Compound & Space group & System & experiment & Theory & Theoretical E$_g$ (direct) [eV] \\
\hline
thortveitite-type magnesium pyroarsenate & C2/m & - & - & GW (G0W0@PBEsol) & 5.855 \\
MgZnO2 & P-4m2 & +3.6% shear strain between [100] and [001] & MgZnO2 (alloy, P63mc): band gap 4.5 eV (film) & GW (G0W0@PBE) & 3.868 \\
8H-zinc sulfide & - & +2.4% equibiaxial strain in (0001) & unstrained ZnS (8H, P63mc): band gap 3.83 eV & TPSS & 2.122 \\
ordered MgS$_{0.6}$Se$_{0.4}$ & R3m & - & - & HSEsol & 3.629 \\